At the DFT (PBEsol) level, Fe₃Co₅ [Pm] shows an atomic volume of 10.8 Å³/atom.
According to DFT (r2SCAN), Zn₃S₂Te [I4̄m2] has an atomic volume of 22.3 Å³/atom.
According to PET-OMAD-S (machine-learned potential), ordered Ag₃P₀.₅As₀.₅ [P4/mmm] has an atomic volume of 16.6 Å³/atom.
According to DFT (PBEsol), ordered AlTa₀.₅Nb₀.₅O₄ [Cm] (uniaxial [010] strain of -1.5%) has an atomic volume of 11.7 Å³/atom.
At the DFT (PBEsol) level, L10 PdPt [P4/mmm] shows an atomic volume of 14.7 Å³/atom.
At the DFT (PBEsol) level, FeCo₃ [P3̄m1] (P3̄m1 site ordering, fraction of unlike pairs = 25%) shows an atomic volume of 10.5 Å³/atom.
At the DFT (PBEsol) level, In₂NAs [Cm] shows an atomic volume of 21.1 Å³/atom.
At the PET-OMAD-S (machine-learned potential) level, 6H-SiC [P6₃mc] (-1.6% equibiaxial strain in (0001)) shows an atomic volume of 10.1 Å³/atom. Experiment gives unstrained SiC (6-layer polytype, P63mc) a volume of 10.36 Å³/atom (diffraction).
According to optB88-vdW, ordered Ge₀.₅Si₀.₅C [R3m] (+0.5% equibiaxial strain in (112̄0)) has an atomic volume of 11.5 Å³/atom.
At the GFN1-xTB (tight binding) level, InGa2N3 [I-4m2] (+1% biaxial strain in the (001) plane) shows an atomic volume of 14.3 Å³/atom.
At the DFT (r2SCAN) level, InSc5N6 [P-6m2] shows an atomic volume of 13.7 Å³/atom.
According to r2SCAN+D3(BJ), AlF₃ [Pm3̄m] (-2% equibiaxial strain in (001)) has an atomic volume of 11.4 Å³/atom. Measurements on unstrained AlF3 (R-3c) find a volume of 10.92 Å³/atom (diffraction).
According to DFT (LDA), TaSi₅C₆ [P3m1] has an atomic volume of 10.8 Å³/atom.
At the PET-MAD-S 1.6+D3(BJ) (machine-learned potential) level, Rb₂CaH₂Cl₂ [P4/mmm] shows an atomic volume of 29.1 Å³/atom.
At the DFT (PBE) level, SeSi₃O₈ [C2] shows an atomic volume of 14.9 Å³/atom.
According to DFT (PBE), CaCl₂ [Fm3̄m] has an atomic volume of 25.6 Å³/atom. Experimentally, CaCl2 (Pnnm) has a volume of 28.09 Å³/atom (diffraction).
According to PET-MAD-S 1.6 (machine-learned potential), TaW₄Ti₃ [Cmmm] has an atomic volume of 16.5 Å³/atom.
At the MACE-MPA-0 (machine-learned potential) level, Sr₂Mn₂O₅ [Pbam] (+0.75% equibiaxial strain in (010)) (remark: not the ground state) shows an atomic volume of 13.4 Å³/atom. In the lab, unstrained Sr2Mn2O5 (Pbam) shows a volume of 12.58 Å³/atom (diffraction).
At the DFT (LDA) level, MnS₂ [Fd3̄m] shows an atomic volume of 16.4 Å³/atom. In the lab, MnS2 (Pa-3) shows a volume of 18.76 Å³/atom (diffraction).
At the DFT (PBEsol) level, stannite-type Cu₂CoSnSe₄ (+1.2% equibiaxial strain in (110)) shows an atomic volume of 22.1 Å³/atom. As measured, unstrained Cu2CoSnSe4 (I-42m) has a volume of 22.72 Å³/atom (diffraction).
At the DFT (PBE) level, cubic SnO₂ [Pa3̄] shows an atomic volume of 11.4 Å³/atom. As measured, SnO2 (P42/mnm) has a volume of 11.91 Å³/atom (diffraction).
According to PET-OMat-S+D3(BJ) (machine-learned potential), Zn₃InGaO₆ [R3m] (uniaxial [11̄00] strain of +2.4%) has an atomic volume of 12.1 Å³/atom.
According to DFT (PBEsol), ordered In₀.₅Ga₀.₅As₀.₅Sb₀.₅ [Pmm2] has an atomic volume of 28.4 Å³/atom.
At the DFT (PBE) level, Ge4SnS3Te2 [I4mm] shows an atomic volume of 25.7 Å³/atom.
According to SevenNet-0 (machine-learned potential), CaPt₅ [P6/mmm] has an atomic volume of 18.6 Å³/atom.
At the DFT (r2SCAN) level, ScTlS2 [P63/mmc] (+2% biaxial strain in the (10-10) plane) shows an atomic volume of 23.8 Å³/atom.
At the SevenNet-l3i5 (machine-learned potential) level, HfZr₂N₃ [C2/m] (Immm-ordered) shows an atomic volume of 12.1 Å³/atom.
According to DFT (LDA), WS₃ [P4/ncc] has an atomic volume of 22.5 Å³/atom.
At the DFT (PBEsol) level, CdMgGa4O8 [F-43m] shows an atomic volume of 11.0 Å³/atom.
At the PET-OMat-S (machine-learned potential) level, Mg₅Co₉P₇ [P6̄] (uniaxial [0001] strain of -1%) shows an atomic volume of 12.5 Å³/atom.
According to MACE-MPA-0+D3(BJ) (machine-learned potential), NaOH [Pbcm] (-0.75% biaxial strain in the (010) plane) (remark: doubtful: it relaxed to a cell whose proportions differ from the given one's by over 8%) has an atomic volume of 9.8 Å³/atom. As measured, unstrained NaOH (P21/m) has a volume of 10.98 Å³/atom (diffraction).
At the PBE+D3(BJ) level, ordered Cd₀.₅Zn₀.₅S₀.₅Se₀.₅ [P3m1] (+2.4% equibiaxial strain in (0001)) shows an atomic volume of 24.5 Å³/atom.